DFT results

We ran PBEsol on CoCu in P4/mmm, no. 123 and found that its cell volume per atom is 11 A^3/atom.
When B1 LaAs is calculated with MACE-MPA-0 (machine-learned potential), the cell volume per atom is 30 A^3/atom. In experiments on it, the volume is 28.72 Å³/atom (diffraction).